| Compound | Symmetry | Case | Theory | Remark | Result | measured |
|---|---|---|---|---|---|---|
| Ca2IrRhAl | Imm2 | - | PBEsol+DMFT | - | largest lasting moment of a d shell in the paramagnet 0.029 μB; largest instantaneous moment of a d shell 1.035 μB; mass enhancement of the quasiparticles 1.028 | - |
| pyrite-type GeN₂ | - | (1 1 0) facet, 6.6 Å thick film | TPSS | - | work function 4.87 eV | - |
| ordered Hf₀.₅Ti₁.₅VSi₂Ge | No. 25 | - | TM | - | density of states within about 0.4 eV of the Fermi level 0.649 states/eV per atom | - |
| La4RuCu2Au | Pmm2 | - | DFT-LDA | - | density of states within about 0.4 eV of the Fermi level 0.832 states/eV per atom | - |
| lead oxide (PbO) | No. 186 | two-dimensional structure, 4-layer | vdW-DF-cx | doubtful | ionization potential 3.89 eV | - |
| strontium iridium cobalt silicide (Sr₂IrCoSi₂) | No. 115 | ruthenium substitutional on iridium, 1/4 substitution | PET-OMat-S (machine-learned potential) | - | substitution energy 0.40 eV | - |
| ordered Hf₀.₅Ti₀.₅NiSi₀.₂₅Ge₀.₇₅ | No. 8 | - | r2SCAN meta-GGA | - | formation energy -0.79 eV/atom | - |
| Sc₃Pt₄In intermetallic | No. 166 | (101̄0) facet, 5.3 Å thick film | HSE06 hybrid DFT | - | work function 3.69 eV | - |
| vanadium molybdenum platinum silicide (VMoPt₄Si₆) | No. 6 | neutral nitrogen interstitial defect, 24-atom simulation cell, with respect to the elemental phases | DFT (PBEsol) | - | formation energy 1.45 eV | - |
| scandium cobalt telluride (Sc₅Co₂Te) | No. 69 | neutral tellurium-on-cobalt antisite defect, 32-atom simulation cell, with respect to the elemental phases | r2SCAN meta-GGA | - | formation energy -1.48 eV | - |
| lanthanum scandium iron oxide (LaScFe₂O₆) | No. 146 | neutral scandium-on-iron antisite defect (site 1 of 2), 40-atom simulation cell, with respect to the elemental phases | DFT (PBEsol) | doubtful | formation energy -5.23 eV | - |
| potassium uranium oxide (K₂UO₄) | No. 139 | (0 0 1) facet, 6.6 Å thick film | r2SCAN meta-GGA | - | ionization potential 4.10 eV | - |
| Sc₈MnFeAl₆ intermetallic | No. 139 | - | PET-OMat-S (machine-learned potential) | - | volume 18.4 Å³/atom | - |
| chalcopyrite ZnSnSb₂ | - | - | WC | - | bulk modulus 48 GPa | bulk modulus = 52.6 GPa (polycrystal, from pulse-echo speeds of sound extrapolated to zero porosity) |
| Hf₃Zr₃CN₃ | No. 8 | neutral vacancy on the nitrogen sublattice (site 1 of 3), 30-atom simulation cell | HSE06 hybrid DFT | - | density of states within about 0.4 eV of the Fermi level 0.373 states/eV per atom | - |
| cesium potassium gold carbide (CsK₂Au₃C₆) | No. 12 | - | HSE06 hybrid DFT | - | volume 26.7 Å³/atom | - |